First-principles data

Crystal & Symmetry & observed & Method & Result \\
\hline
CrF6In2Na & #225 & - & PBE & theoretical smallest valence-to-conduction band separation at the same k-point 1.85 eV \\
SrCaCu & P21/m & - & r2SCAN & net spin moment 0.0 μ_B/atom \\
Cl6MoRu & #5 & - & r2SCAN+U+rVV10 & theoretical E_gap 0.5 eV \\
Cl5CoMo & #12 & - & r2SCAN+U & net spin moment 0.0 μ_B/atom \\
FeO3Sr2 & #71 & - & r2SCAN+U+rVV10 & net spin moment 0.0 μ_B/atom \\
Ba4F4H2Se4 & #139 & - & r2SCAN+rVV10 & ρ_calc 4.92 g/cc; ΔE vs. competing phases 27 meV atom⁻¹; cohesive energy Ec 4.50 eV atom⁻¹ \\
F3Mn & #12 & F3Mn (C2/c): volume 12.55 Å³/atom (diffraction) & r2SCAN+U & volume per atom 14 Å³/atom \\
EuBeSi & P63/mmc & - & r2SCAN & net spin moment 2.3 μ_B/atom \\
BaCl4Pd & #140 & BaCl4Pd (Pbcn): volume 27.02 Å³/atom (diffraction) & r2SCAN+rVV10 & volume per atom 28 Å³/atom \\
CsInTe2 & C2/c & - & r2SCAN+rVV10 & volume per atom 43 Å³/atom \\
O6Ti2U & #12 & - & r2SCAN & mean Li half-cell voltage on discharge to 0.05 V 0.44 V; lithium storage capacity with a lower cutoff voltage of 0.05 V 686 mAh/g; volume change on Li uptake down to 0.05 V 65 % \\
C3InTi4 & #194 & - & r2SCAN & net spin moment 0.0 μ_B/atom \\
AlFO & #59 & - & r2SCAN+D4 & volume per atom 10 Å³/atom \\
Br3MgTl & #148 & - & r2SCAN+rVV10 & net spin moment 0.0 μ_B/atom \\
AlCdF6Li & #148 & - & r2SCAN+rVV10 & volume per atom 12 Å³/atom \\
Cs2H6MnRh & #12 & - & r2SCAN & H Bader charge -0.43 e \\
MoNaO2 & #2 & - & DD-r2SCANH with spin-orbit coupling & theoretical E_gap 1.9 eV \\
NaFeF3 & Pnma & - & r2SCAN+U & ρ_calc 3.72 g/cc; ΔE vs. competing phases -2 meV atom⁻¹ \\
AsKNiO4 & #148 & - & PBE & volume per atom 15 Å³/atom \\
MgPt2SnY & #156 & - & PBE & net spin moment 0.0 μ_B/atom \\
BaCsS6Ta2 & #164 & - & r2SCAN & formation energy -1.6 eV atom⁻¹ \\
K2P3 & #69 & - & r2SCAN & r2SCAN electronic dielectric constant 4.60 \\
CrF5Rb3Te & #12 & - & r2SCAN+U & volume per atom 25 Å³/atom \\
HgLiNaO2 & #129 & - & HSE06 & net spin moment 0.0 μ_B/atom \\